Computed values

Crystal, Symmetry, Case, Theory, Volume [Å³ per atom], expt.
Mg13 Nd3 Tm4, No. 99, -, r²SCAN, 25.9, -
In5 Pt2, No. 63, -, GGA-PBE, 23.3, -
Lu1 Na1 O2, No. 141, -, r²SCAN, 12.7, -
Cl2 F2 Hg1 K2, No. 139, -, rev-vdW-DF2, 23.5, -
O5 P1 W1, No. 85, -, r²SCAN, 11.4, O5 P1 W1 (Pna21): volume = 13.67 Å³/atom (diffraction)
InMoN2, P-6m2, -, r²SCAN, 12.9, -
Cl4 In1 K1 Tl2, No. 44, -, r2SCAN+rVV10, 27.3, -
caesium tantalate, No. 148, -, rev-vdW-DF2, 17.9, -
Bi1 Co2 K1 O6, No. 162, spin polarization neglected, r²SCAN, 15.3, -
Ge1 Na2 S3, No. 12, -, r²SCAN, 19.5, -
As1 Se4 Tl3, No. 160, -, r²SCAN, 29.9, -
ZnBeTe2, Pmc21, -, r2SCAN+rVV10, 25.2, -
Al4 As3 S2 Tl1, No. 115, -, r2SCAN+rVV10, 22.9, -
B1 Ir3 Zr5, No. 193, spin polarization neglected, r²SCAN, 17.7, -
Bi1 Mg1 O5 V1, No. 14, -, r²SCAN, 13.9, -
Mg2 Pt1, No. 139, -, r²SCAN, 17.3, -
BaAl2, P4/nmm, -, GGA-PBE, 29.4, -
Co2 Ga8 La1, No. 55, -, r²SCAN, 16.2, -
Al8 Cu1 Ti3, No. 123, -, r²SCAN, 15.1, -
aluminium arsenate, No. 155, -, r2SCAN+rVV10, 17.1, AlAsO4 (P3121): volume = 13.68 Å³/atom (diffraction)
Cl1 I1 Nb1, No. 216, -, r²SCAN, 25.4, -
O8 Sn1 Te3, No. 206, -, r²SCAN, 14.8, volume = 14.42 Å³/atom (diffraction)
zinc-blende mercuric telluride, -, -, GGA-PBE, 36.8, volume = 33.70 Å³/atom (diffraction)
Ga3 Ge4 Ni3, No. 229, -, r²SCAN, 14.9, -